{"formula": "cubic perovskite BTO", "xc": "revPBE+D3", "mean atomic volume [Å3/atom]": 12.7, "experiment": "volume 13.14 Å³/atom (298 K, diffraction)"}
{"formula": "Pb3O4", "sg": "P42/mbc", "xc": "SCAN", "calculated minimum direct band gap [eV]": 1.47}